First-principles data

## CsLaIn<sub>4</sub>I<sub>8</sub> (P1, triclinic)
r²SCAN+rVV10 results
volume: 40.3 A^3/atom

## ZnPt<sub>3</sub>O<sub>7</sub> (Pmn2<sub>1</sub>, orthorhombic)
r2SCAN meta-GGA results
volume: 11.9 A^3/atom

## AgO (Pm-3n)
r2SCAN meta-GGA results
volume: 13.0 A^3/atom
experiment: AgO (C2/c): volume 13.33 Å³/atom (diffraction)

## beta-NaFeO2-type lithium indium diselenide
r²SCAN+rVV10 results
volume: 25.9 A^3/atom

## full-Heusler Fe<sub>2</sub>TiGe
r2SCAN meta-GGA results
volume: 11.8 A^3/atom

## Ba2ZrNbO6 (Fm-3m)
r2SCAN meta-GGA results
volume: 14.3 A^3/atom

## Au<sub>4</sub>Be<sub>3</sub> (I4/mmm, tetragonal)
r2SCAN meta-GGA results
volume: 13.5 A^3/atom

## Na<sub>8</sub>CaPd (Cmcm, orthorhombic)
revTPSS results
volume: 34.4 A^3/atom